Calculated properties

## titanium dioxide(B), +1% [010] uniaxial strain, lateral dimensions fixed
r2SCAN results
static dielectric constant κ: 32.6
measured: unstrained TiO2 (phase not stated): static permittivity = 85 (at 1 MHz)

## CsRbHfCl6 [#216]
MACE-MPA-0 (machine-learned potential) results
arithmetic mean of the Voigt and Reuss shear moduli: 5.18 GPa
Young's modulus E in the Hill approximation: 13.01 GPa
maximum zone-centre phonon frequency ω_max of the modelled cell: 309.8 1/cm
mixing energy relative to Rb2HfCl6 and Cs2HfCl6 in the R-3 structure: 1.702 meV per atom
VRH Poisson's ratio: 0.257
polycrystalline longitudinal sound velocity: 2.160 km s⁻¹

## Zr4C2SbS [#187]
PBEsol results
remark: doubtful: the average over energy may be far from the value at the Fermi level itself, and can even change the other way
near-Fermi-level density of states (DOS, window half-width ≈ 0.2 eV): 0.344 states/eV per atom

## Cd2Hg2ZnSe5 [#8], +1.5% biaxial strain parallel to (001), zero out-of-plane strain
PBEsol results
frequency of the lowest Γ-point optical mode (negative values denote imaginary frequencies): 25.01 1/cm

## ZrTaGaC [#164]
HSE06 results
remark: without LO-TO splitting
highest optical phonon frequency at Γ: 653 1/cm

## Ba2AlVO6 [#225]
PBEsol results
VRH Poisson's ratio: 0.242
polycrystalline longitudinal sound velocity: 7.135 km s⁻¹
transverse wave speed c_T in a polycrystalline solid: 4.162 km s⁻¹
Debye temperature from elastic constants: 605.1 K

## Ca3AlO [#221], uniaxially strained by -0.5% along [110]
LDA results
remark: doubtful: the k-mesh, or the interpolation on it, may be too coarse
mean atomic volume: 21.4 Å^3/atom

## Ti2RhPtSi2 [#187]
r2SCAN results
near-Fermi-level density of states (DOS, window half-width ≈ 0.2 eV): 0.630 states/eV per atom
arithmetic mean of the Voigt and Reuss shear moduli: 65.69 GPa
Young's modulus E in the Hill approximation: 177.6 GPa
elastic tensor component C11: 354.5 GPa
elastic tensor component C12: 177.2 GPa
elastic tensor component C13: 134.1 GPa

## silicon carbide [#136], uniaxially strained by -1% along [100]
r2SCAN results
mean atomic volume: 10.7 Å^3/atom
measured: unstrained SiC (R3m): volume = 10.35 Å³/atom (diffraction)

## Heusler MnCo2Ti [Fm-3m]
PBEsol results
near-Fermi-level density of states (DOS, window half-width ≈ 0.2 eV): 0.526 states/eV per atom
⟨v_F⟩: 2.839 10⁵ m/s
spin polarization near the Fermi level: 53.52 %
maximum local spin moment: 2.990 Bohr magnetons

## LiBiS2 [#166], -1.5% equibiaxial strain in (0001)
DD-r2SCANH results
calculated minimum vertical band gap: 2.308 eV

## AgCu2Al2 [#156]
TASK results
near-Fermi-level density of states (DOS, window half-width ≈ 0.2 eV): 0.216 states/eV per atom

## HfRhPt [Imm2]
AM05 results
formation energy: -0.78 eV/atom

## Mg2CaBN3 [#194], -0.5% equibiaxial strain in (0001)
PBEsol results
near-Fermi-level density of states (DOS, window half-width ≈ 0.4 eV): 0.202 states/eV per atom
strain energy: 0.408 meV per atom
mean in-plane normal stress in the tension-positive convention: -0.948 GPa

## VMn2Si [Fm-3m], at 7.5 GPa
PBEsol results
frequency of the lowest Γ-point optical mode (negative values denote imaginary frequencies): 255.1 1/cm

## Ti2Mo [#63]
HSE06 results
near-Fermi-level density of states (DOS, window half-width ≈ 0.2 eV): 0.784 states/eV per atom

## MgVI4 [R-3m]
PBEsol+DMFT results
maximum long-time d-shell magnetic moment in the paramagnetic phase: 3.025 Bohr magnetons
largest instantaneous d-electron local moment: 3.115 Bohr magnetons

## CdN6 [#5], uniaxially strained by -1.2% along [100]
r2SCAN results
remark: without LO-TO splitting
highest optical phonon frequency at Γ: 2188 1/cm

## SrW2O6 [#12], -0.5% equibiaxial strain in (001)
HSE06 results
mean atomic volume: 13.9 Å^3/atom

## ordered Si0.5Ge0.25Sn0.25 [#156], at 0.5 gigapascals
OFR2 results
mean atomic volume: 23.6 Å^3/atom

## PdPb2 [I4/mcm]
PBEsol+DMFT results
maximum long-time d-shell magnetic moment in the paramagnetic phase: 0.016 Bohr magnetons
largest instantaneous d-electron local moment: 0.667 Bohr magnetons
quasiparticle mass enhancement: 1.008

## SrPd2In [#166]
PBEsol results
direction-averaged ρλ: 11.73 10⁻¹⁶ Ω m²
(ρλ)_ab: 9.320 10⁻¹⁶ Ω m²
out-of-plane (c-axis) ρλ product: 24.31 10⁻¹⁶ Ω m²
VRH Poisson's ratio: 0.291
polycrystalline longitudinal sound velocity: 3.473 km s⁻¹
transverse wave speed c_T in a polycrystalline solid: 1.886 km s⁻¹

## Rb2CdF6 [#225]
AM05 results
mean atomic volume: 18.9 Å^3/atom

## TlSiS3 [P-31m], +1.5% biaxial strain in the (0001) plane, other dimensions held
r2SCAN+D3(BJ) results
calculated minimum vertical band gap: 1.085 eV